Computed values

According to HSE06@PBE, ordered Ga0.75Al0.25As in Cm has a calculated minimum vertical band gap of 1.473 eV. As measured, Ga0.75Al0.25As (alloy, F-43m) has a band gap of 1.81 eV (film, 300 K, direct, reflectivity).
According to GW (G0W0@PBE), cristobalite-type aluminum phosphate in I-4 has a calculated minimum vertical band gap of 8.731 eV.
At the GW (G0W0@PBE) level, lithium thiophosphate in I-42m (uniaxial strain ε = +2% along [110]) shows a calculated minimum vertical band gap of 4.704 eV.
At the DFT-r2SCAN level, SiO2 in Fd-3m shows a calculated minimum vertical band gap of 5.984 eV. When SiO2 (P42/mnm) is measured, the optical gap is 8.75 eV (single crystal, 290 K, optical absorption threshold).
At the DFT-PBEsol level, tausonite (strontium titanate) shows a calculated minimum vertical band gap of 2.168 eV. When it is measured, the smallest direct gap is 3.75 eV (cubic perovskite, Γ-Γ).
At the DFT-PBE level, β-germanium nitride (-1.5% (0001) biaxial strain) shows a calculated minimum vertical band gap of 2.278 eV.
At the HSE03 level, YScInN3 in I4mm (under biaxial strain of +2% in the (100) plane, other dimensions fixed) shows a calculated minimum vertical band gap of 1.520 eV.
At the rVV10 level, WMo3SSe7 in P3m1 shows a calculated minimum vertical band gap of 0.958 eV.